Simulation summary

crystal & symmetry & case & method & remark & result & measured \\
\hline
Ru & Fm-3m & - & rSCAN & - & volume 13.5 Å³/atom & Ru (P63/mmc): volume 13.57 Å³/atom (diffraction) \\
Pb3NAs & Pnma & - & PW91 & doubtful: it includes the strain energy of another functional's geometry & formation energy 0.33 eV/atom & - \\
VWTaP3 & Cm & - & r2SCAN meta-GGA & - & mean distance from the V site to its 6 nearest neighbours 2.436 Å & - \\
InGa2N3 & Cm & -3% biaxial strain in the (001) plane & PET-OMAD-S (machine-learned potential) & - & volume 12.3 Å³/atom & - \\
Ru3Co5Si2Ge2 & Pmm2 & - & PET-OMat-S (machine-learned potential) & without LO-TO splitting & highest zone-center phonon frequency 418 cm-1 & - \\
ordered ZnS0.5Se0.5 & P3m1 & +2% biaxial strain in the (0001) plane & DFT (PBEsol) & - & strain normal to the (0001) plane -1.162 % & - \\
CdCa2H6 & I4/mmm & - & PET-OMAD-S (machine-learned potential) & - & shear modulus (Hill average) 10.97 GPa; Young's modulus (Hill average) 30.55 GPa; elastic constant C11 105.9 GPa; elastic constant C12 8.54 GPa; elastic constant C13 33.67 GPa; elastic constant C33 65.27 GPa & - \\
Fe3AlH & Pm-3m & spins alternating (111) planes & DFT (PBEsol) & - & density of states within about 0.4 eV of the Fermi level 1.015 states/eV per atom; largest spin moment on one atom 1.543 μB; energy relative to the ferromagnetic start 103.9 meV per Fe atom & - \\
InBi & F-43m & -2.4% biaxial strain in the (110) plane, other dimensions held & optB88-vdW & - & calculated band gap 0.00 eV & - \\
AlGa3N2P2 & P3m1 & - & r2SCAN meta-GGA & - & density of states at the Fermi level 0.079 states/eV per atom & - \\
Sn2CO6 & C222 & - & SevenNet-l3i5 (machine-learned potential) & without LO-TO splitting & highest zone-center phonon frequency 1071 cm-1 & - \\
Ga2Zn2O5 & P63/mmc & on the lattice of Zn2In2O5 & DFT (PBEsol) & - & calculated band gap 0.64 eV & - \\